Formula	Symmetry	lab value	Functional	Remark	Average volume per atom [Å³ per atom]
SrMn2Ge2	Fmmm	-	SevenNet-l3i5 (machine-learned potential)	doubtful: it relaxed to a cell whose proportions differ from the given one's by over 8%	19.2
VCr5Mo	P2_1/m	-	PBEsol	-	12.0
SrCa2V2O8	C2/m	-	PBEsol	-	13.0
CaRhIrSn2	P4/nmm	-	PBEsol	-	21.1
scheelite ScVO4	-	ScVO4 (I41/amd): volume = 11.72 Å³/atom (diffraction)	HSE06	-	10.4
ordered Sn0.25Ge0.5Si0.25Se0.25S1.75	P1	-	PET-OMat-S (machine-learned potential)	-	26.9
Hf2Si	I4/mcm	-	PBEsol	-	18.2
Hg3Zn3Se4Te2	Cm	-	PBEsol	-	27.4
Ba8Pt3Pd2	C2/m	-	r²SCAN	-	40.6
Cu4Al3	R3	-	HSE06	-	13.2
Hf2NiCu3Al2	P3m1	-	PBEsol	-	14.6
Sr3Hg2Ge2	Immm	-	PBEsol	-	29.3
SrGa6	P4/nbm	-	SevenNet-l3i5 (machine-learned potential)	-	21.1
Ca6La3AlGa2N3	C2/m	-	PBEsol	-	23.2
CuAgAl2S2Te2	P1	-	WC	-	23.6
Y3Zn2Si4	C2/m	-	r²SCAN	-	19.2